Simulation summary

Task: estimate the DFT (r2SCAN) result for NaHfF5 in R-3 (remark: without LO-TO splitting).
Answer: highest optical phonon frequency at Γ 605 1/cm

Task: estimate the r2SCAN+rVV10 result for CsBiMgSe3 (cesium bismuth magnesium selenide) in #63 (remark: without LO-TO splitting).
Answer: highest optical phonon frequency at Γ 327 1/cm

Q: What does DFT-PBEsol give for Be2Al2S5 (beryllium aluminum sulfide) in #5 (remark: without LO-TO splitting)?
A: The highest optical phonon frequency at Γ is 590 1/cm.

Q: What does hybrid DFT (HSE06) give for Cu2 La2 O2 S1 Se1 in #99 (remark: without LO-TO splitting)?
A: The highest optical phonon frequency at Γ is 465 1/cm.

Q: What does DFT (r2SCAN) give for La1 O12 Sb5 in #166 (remark: without LO-TO splitting)?
A: The highest optical phonon frequency at Γ is 806 1/cm.
Experiment gives it a highest zone-centre phonon of 794 cm⁻¹ (powder, FTIR absorption).

Task: estimate the DFT (r2SCAN) result for As2 Mo1 Se2 W1 in #38 (remark: without LO-TO splitting).
Answer: highest optical phonon frequency at Γ 326 1/cm

Task: estimate the DFT (r2SCAN) result for RbTlWO4 (rubidium thallium tungsten oxide) in #15 (remark: without LO-TO splitting).
Answer: highest optical phonon frequency at Γ 924 1/cm

Task: estimate the r2SCAN+rVV10 result for Ba5 Ge2 S19 Zr5 in #12 (remark: without LO-TO splitting).
Answer: highest optical phonon frequency at Γ 441 1/cm

Task: estimate the r2SCAN+D4 result for HgMoO4 (mercury(II) molybdate) in #15 (remark: without LO-TO splitting).
Answer: highest optical phonon frequency at Γ 931 1/cm

Q: What does r2SCAN+rVV10 give for 2H-molybdenum disulfide (remark: without LO-TO splitting)?
A: The highest optical phonon frequency at Γ is 474 1/cm.
Experimentally, it has a highest zone-centre phonon of 470 cm⁻¹ (300 K, infrared reflectivity).

Q: What does DFT (r2SCAN) give for S2 Se1 Sn3 in #14 (remark: without LO-TO splitting)?
A: The highest optical phonon frequency at Γ is 283 1/cm.

Task: estimate the r2SCAN+rVV10 result for Bi1 S2 Sb1 Te1 in #62 (remark: without LO-TO splitting).
Answer: highest optical phonon frequency at Γ 304 1/cm

Task: estimate the DFT (r2SCAN) result for RbScSe2 (rubidium scandium selenide) in #166 (remark: without LO-TO splitting).
Answer: highest optical phonon frequency at Γ 274 1/cm

Task: estimate the r2SCAN+rVV10 result for TlMg2SbTe4 in R-3m (remark: without LO-TO splitting).
Answer: highest optical phonon frequency at Γ 221 1/cm

Task: estimate the hybrid DFT (HSE06) result for As2 Ge1 K2 O6 in #166 (remark: without LO-TO splitting).
Answer: highest optical phonon frequency at Γ 786 1/cm

Q: What does hybrid DFT (HSE06) give for CaHgO2 in R-3m (remark: without LO-TO splitting)?
A: The highest optical phonon frequency at Γ is 679 1/cm.

Task: estimate the DFT (r2SCAN) result for Bi1 Ca4 O1 Sb1 in #107 (remark: without LO-TO splitting).
Answer: highest optical phonon frequency at Γ 327 1/cm

Task: estimate the r2SCAN+rVV10 result for LaLuW2N6 (lanthanum lutetium tungsten nitride) in #7 (remark: without LO-TO splitting).
Answer: highest optical phonon frequency at Γ 978 1/cm

Task: estimate the r2SCAN+rVV10 result for BaIn2Te4 in Cccm (remark: without LO-TO splitting).
Answer: highest optical phonon frequency at Γ 196 1/cm

Task: estimate the r2SCAN+rVV10 result for Na2ThSb2 (sodium thorium antimonide) in #164 (remark: without LO-TO splitting).
Answer: highest optical phonon frequency at Γ 181 1/cm

Q: What does r2SCAN+rVV10 give for Cs3BiBr6 (cesium hexabromobismuthate(III)) in #14 (remark: without LO-TO splitting)?
A: The highest optical phonon frequency at Γ is 159 1/cm.

Task: estimate the hybrid DFT (HSE06) result for ZnCN2 in I-4m2 (remark: without LO-TO splitting).
Answer: highest optical phonon frequency at Γ 2120 1/cm

Q: What does r2SCAN+rVV10 give for Rb7NbAs4 (rubidium niobium arsenide) in #31 (remark: without LO-TO splitting)?
A: The highest optical phonon frequency at Γ is 267 1/cm.

Task: estimate the DFT (r2SCAN) result for Cl4 Cs2 Se1 Zr1 in #63 (remark: without LO-TO splitting).
Answer: highest optical phonon frequency at Γ 302 1/cm

Q: What does DFT (r2SCAN) give for spinel SnGe2N4 (remark: without LO-TO splitting)?
A: The highest optical phonon frequency at Γ is 850 1/cm.

Q: What does DFT (r2SCAN) give for Ac2Zr3O9 in P-3c1 (remark: without LO-TO splitting)?
A: The highest optical phonon frequency at Γ is 836 1/cm.

Task: estimate the r2SCAN+rVV10 result for RbLiBeF4 (rubidium lithium beryllium fluoride) in #173 (remark: without LO-TO splitting).
Answer: highest optical phonon frequency at Γ 862 1/cm

Q: What does DFT (r2SCAN) give for K2Zn3O4 in C2/c (remark: without LO-TO splitting)?
A: The highest optical phonon frequency at Γ is 640 1/cm.

Task: estimate the DFT (r2SCAN) result for KMg4BiAs2 (potassium magnesium bismuth arsenide) in #123 (remark: without LO-TO splitting).
Answer: highest optical phonon frequency at Γ 288 1/cm

Task: estimate the hybrid DFT (HSE06) result for C1 F2 Li4 N2 in #53 (remark: without LO-TO splitting).
Answer: highest optical phonon frequency at Γ 2060 1/cm

Q: What does DFT (r2SCAN) give for Cs2UO4 (cesium uranate) in #139 (remark: without LO-TO splitting)?
A: The highest optical phonon frequency at Γ is 667 1/cm.

Q: What does DFT (r2SCAN) give for TlBiS2 in P63/mmc (remark: without LO-TO splitting)?
A: The highest optical phonon frequency at Γ is 248 1/cm.